Calculated properties

compound & space group & case & functional & remark & result & measured \\
\hline
SiO2 & P6322 & -2.4% uniaxial strain along [0001] & HSE06 & - & theoretical smallest direct gap 7.302 eV; energy relative to the unstrained cell 6.923 meV/atom; uniaxial stress, positive in tension -5.508 GPa & unstrained SiO2 (P42/mnm): optical gap 8.75 eV (single crystal, 290 K, optical absorption threshold) \\
C₃₄H₂₄O₂ & No. 15 & - & r2SCAN+D4 & - & theoretical smallest direct gap 1.222 eV & - \\
AgGaS2 & R-3m & - & evGW0@r2SCAN & - & theoretical smallest direct gap 2.558 eV & AgGaS2 (chalcopyrite, I-42d): band gap 2.75 eV \\
BaMgAg₂Ta₂O₈ & No. 147 & - & WC & - & theoretical smallest direct gap 2.520 eV & - \\
Ag₃CuS₂ & No. 88 & (001) in-plane biaxial strain of +0.8% & HSE06 & - & theoretical smallest direct gap 2.054 eV; median energy of the optical transitions 4.955 eV & Ag3CuS2 (I41/amd): optical gap 1.05 eV (at room temperature, by diffuse reflectance, on a powder) \\
InGaAlN₃ & No. 107 & - & r2SCAN & - & theoretical smallest direct gap 1.984 eV & - \\
Y2ScGaN4 & C2/m & on the lattice of Y2ScInN4 & HSE06 & - & theoretical smallest direct gap 2.417 eV & - \\
Ca₅P₈ & No. 12 & (001) in-plane biaxial strain of +2% & r2SCAN & - & theoretical smallest direct gap 1.528 eV & - \\
Ti₃S₅Te & No. 157 & at the lattice parameters of Hf₃S₅Te & LDA & - & theoretical smallest direct gap 0.273 eV & - \\
In₆S₇ & No. 11 & (010) in-plane biaxial strain of -0.75% & r2SCAN & - & theoretical smallest direct gap 0.386 eV & unstrained In6S7 (P21/m): band gap 0.64 eV (single crystal, electrical conductivity and Hall coefficient against temperature) \\
RbTlSc₂Se₄ & No. 187 & - & HSE06 & - & theoretical smallest direct gap 2.718 eV; shear modulus (Hill average) 26.01 GPa; Young's modulus (Hill average) 65.21 GPa; elastic constant C11 79.15 GPa; elastic constant C12 26.86 GPa; elastic constant C13 24.91 GPa & - \\
PbCdS₂ & No. 156 & pressure: 2 GPa & r2SCAN & - & theoretical smallest direct gap 2.103 eV & - \\
LiNbO3-type ZnSnO₃ & - & (11-20) in-plane biaxial strain of +0.75% & HSE06 & - & theoretical smallest direct gap 3.050 eV; energy relative to the unstrained cell 1.097 meV/atom; mean in-plane stress, positive in tension 2.310 GPa & unstrained ZnSnO3 (R3c): band gap 3.4 eV \\
CsAu2PO4 & I-42m & - & BLYP & doubtful: the gap is so narrow that the bands may be crossed or inverted & theoretical smallest direct gap 0.750 eV & - \\
SnPb₂TeO₄Br₂ & No. 38 & under biaxial strain of +2.4% in the (100) plane, other dimensions fixed & HSE06 & - & theoretical smallest direct gap 2.467 eV; hole mass (harmonic mean over directions) 1.329 m_e; energy relative to the unstrained cell 6.474 meV/atom; mean in-plane stress, positive in tension 1.969 GPa & - \\
AuSb₃O₆ & No. 10 & pressure: 15 GPa & r2SCAN & - & theoretical smallest direct gap 0.810 eV & - \\